DFT results

At the DFT-LDA level, Fe$_{7}$Ni (C2/m, no. 12) ((001) in-plane biaxial strain of -1%) shows a d$_{max}$ from Ni to its first coordination shell of 2.388 angstrom and a lattice strain perpendicular to the (001) planes of 0.636 %.
When SiC (R3m) is measured, a = 3.08, c = 83.1 Å (33R). When SiC (phase not stated) is measured, the density is 3.17 g/cm³ (293 K). According to DFT (PBEsol), 33R-silicon carbide has an a of 3.079 angstrom, a c-axis lattice parameter of 83.09 angstrom, a mass per unit volume of 3.221 g/cm³, a nearest-neighbor distance averaged over all atoms of 1.885 angstrom, a shortest bond length from C to its first coordination sphere of 1.884 angstrom and a d$_{max}$ from C to its first coordination shell of 1.894 angstrom.
According to PBE+D3(BJ), ZnSnO2 (P4mm) has an a of 3.888 angstrom, a c-axis lattice parameter of 4.438 angstrom, a mass per unit volume of 5.349 g/cm³ and a nearest-neighbor distance averaged over all atoms of 2.075 angstrom.
According to vdW-DF, HfNb (P21/m) has an average DOS within approximately ±0.2 eV of the Fermi level of 1.425 states/eV per atom, a mean Fermi speed of 2.790 10⁵ m/s, a Voigt–Reuss–Hill shear modulus of 33.50 GPa, an aggregate Young's modulus Y (VRH) of 92.30 GPa, an isotropic Poisson ratio (VRH) of 0.378 and a polycrystalline longitudinal elastic wave velocity v$_{l}$ of 3.959 km s⁻¹.
According to PET-MAD-S 1.6 (machine-learned potential), Tl$_{2}$TeCl$_{6}$ (Fm$\bar{3}$m, no. 225) has a minimum optical phonon frequency ω$_{min}$ at the Γ point (imaginary modes negative) of -41.57 1/cm.
According to SCAN, LiFe$_{2}$ZnAs$_{2}$ (P4mm, no. 99) (+1% uniaxial strain parallel to [001]) has an average DOS within approximately ±0.2 eV of the Fermi level of 0.490 states/eV per atom.
At the rVV10 level, GaInNAs (R3m, no. 160) (at 1 GPa) shows an average DOS within approximately ±0.2 eV of the Fermi level of 0.243 states/eV per atom.
According to Stillinger-Weber (force field), Cd$_{5}$Zn$_{3}$SSe$_{7}$ (R3m, no. 160) has a c$_{44}$ of 25.90 GPa.
At the DFT (PBEsol) level, La2PtO4 (I4/mmm) shows a ΔE$_{f}$ of -2.29 eV per atom.
At the DFT-LDA level, zinc blende hafnium carbide (F$\bar{4}$3m, no. 216) shows a V/N of 15.3 Å3/atom.
According to DFT (PBEsol), defect chalcopyrite ZnGa2Se4 (I-4) (+0.75% shear strain between [110] and [001]) has a nearest-neighbor distance averaged over all atoms of 2.434 angstrom, a shortest bond length from Ga to its first coordination sphere of 2.430 angstrom and a d$_{max}$ from Ga to its first coordination shell of 2.438 angstrom.
In experiments on Li2Te (Fm-3m), the volume is 22.93 Å³/atom (diffraction). According to WC, antifluorite Li2Te (Fm-3m) has a V/N of 22.5 Å3/atom.
According to PET-OMat-S (machine-learned potential), WTa2CN2 (No. 187) has a Voigt–Reuss–Hill shear modulus of 192.5 GPa, an aggregate Young's modulus Y (VRH) of 484.1 GPa, a c$_{11}$ of 598.1 GPa, a c$_{12}$ of 189.2 GPa, a c$_{13}$ of 190.8 GPa and a c$_{33}$ of 663.9 GPa.
According to DFT (PBE), an atomically thin sheet of HfW$_{2}$S$_{3}$Se$_{3}$ has an EA of 5.29 eV.
Experimentally, Os (P63/mmc) at ambient pressure has a volume of 13.98 Å³/atom (diffraction). According to DFT-LDA, Os (osmium) (P6$_{3}$/mmc, no. 194) (at 2.5 GPa) has a V/N of 13.6 Å3/atom.
According to DFT (PBE), YSc$_{2}$Ga$_{2}$N$_{5}$ (R3m, no. 160) has a ΔE$_{f}$ of -1.01 eV per atom.
At the DFT-LDA level, CdSnN2 (R3m) shows a ΔE$_{f}$ of 0.14 eV per atom.
At the DFT (PBEsol) level, PbF$_{2}$ (lead fluoride) (P2$_{1}$2$_{1}$2$_{1}$, no. 19) (keeping the SnF$_{2}$ lattice) shows a nearest-neighbor distance averaged over all atoms of 2.314 angstrom and a ⟨d$_{NN}$⟩ (Pb site, 4-fold coordination) of 2.351 angstrom.
At the DFT (PBE) level, Dy$_{2}$FeCo$_{2}$Ga$_{9}$ (Cmcm, no. 63) shows a V/N of 15.9 Å3/atom.
According to PBE+D3(BJ), InGaCuO$_{4}$ (R3m, no. 160) has a magnetic moment of 0.15 Bohr magnetons per atom.
According to MACE-MPA-0 (machine-learned potential), NbWGeSi$_{3}$ (Cm, no. 8) has a Voigt–Reuss–Hill shear modulus of 141.3 GPa, an aggregate Young's modulus Y (VRH) of 345.4 GPa, an isotropic Poisson ratio (VRH) of 0.223, a polycrystalline longitudinal elastic wave velocity v$_{l}$ of 6.895 km s⁻¹, a transverse wave speed c$_{T}$ in a polycrystalline solid of 4.119 km s⁻¹ and a Debye temperature from elastic constants of 557.7 K.
According to DFT (PBE), BaPbF$_{4}$ (R$\bar{3}$m, no. 166) has a ΔE$_{f}$ of -3.10 eV per atom.
According to r2SCAN meta-GGA, NaYZr$_{2}$O$_{6}$ (Amm2, no. 38) has a computed energy gap of 4.02 eV.
At the r2SCAN meta-GGA level, KYIn$_{2}$Sb$_{2}$ (Pmm2, no. 25) (at 3 GPa) shows a computed energy gap of 0.00 eV.